Computed values

formula & symmetry & case & functional & average volume per atom [Å3/atom] & experimental value \\
\hline
HfZrCN & P3m1 & - & PBEsol & 12 & - \\
monoclinic Nb₃WO₈ & P2/m, #10 & at 5 GPa & PBE & 12 & - \\
tetragonal Cr₃P & I4̄2m, #121 & -3% biaxial strain in the (110) plane & PET-OMat-S (machine-learned potential) & 11 & - \\
tetragonal Ti₂Ru₄RhAl₃ & P4mm, #99 & -2.25% biaxial strain in the (110) plane & PET-OMAD-S (machine-learned potential) & 13 & - \\
cubic Ru₂Cu & Fm3̄m, #225 & - & PBE & 15 & - \\
tetragonal GeTiO₃ & P4mm, #99 & - & PBE & 13 & - \\
monoclinic Li₂TaNbO₆ & C2, #5 & +1% biaxial strain in the (100) plane & PBEsol & 12 & - \\
ScTiC2 & R-3m & - & PBEsol & 11 & - \\
tetragonal TiHfCN & P4/mmm, #123 & +2% biaxial strain in the (001) plane & PET-MAD-S 1.6 (machine-learned potential) & 11 & - \\
Pb2ZrTiO6 & P4/mmm & at 3 GPa & SevenNet-0 (machine-learned potential) & 14 & - \\
MgHg3O4 & P3m1 & - & MACE-MPA-0 (machine-learned potential) & 17 & - \\
trigonal Cd₂HgS₂Te & P3m1, #156 & - & Stillinger-Weber (force field) & 27 & - \\
monoclinic Ga₄Al₄P₇Sb & Pm, #6 & - & GFN1-xTB (tight binding) & 23 & - \\
hexagonal Ba₃PBi & P6₃/mmc, #194 & - & PBE & 43 & - \\
hcp Al & - & started as hcp & PBEsol & 16 & Al (Fm-3m): volume = 16.41 Å³/atom (diffraction) \\
In7GaAs8 & Pmm2 & - & MS2 & 28 & - \\
tetragonal CsKF₂ & P4/mmm, #123 & - & PBEsol & 23 & - \\
MoNi2 & I4/mmm & - & PET-OMat-S (machine-learned potential) & 12 & - \\
monoclinic Pb₇Bi₄Se₁₃ & C2/m, #12 & - & GFN1-xTB (tight binding) & 26 & volume = 28.80 Å³/atom (300 K, diffraction) \\
rhombohedral GaAl₆As₅Sb₂ & R3m, #160 & +1.6% biaxial strain in the (0001) plane & PET-OMat-S (machine-learned potential) & 26 & - \\
L12 Ag3Au & Pm-3m & - & PET-OMat-S (machine-learned potential) & 18 & - \\
rhombohedral KSn₄P₃O₁₂ & R3c, #161 & -2.4% biaxial strain in the (0001) plane & PBE & 18 & unstrained KSn4P3O12 (R3c): volume = 16.74 Å³/atom (293 K, diffraction) \\
monoclinic In₂Ga₂AlP₅ & Cm, #8 & -2% biaxial strain in the (010) plane & GFN1-xTB (tight binding) & 23 & - \\
hexagonal AlB₃N₄ & P6̄m2, #187 & at 1.5 GPa & PBE+D3(BJ) & 10 & - \\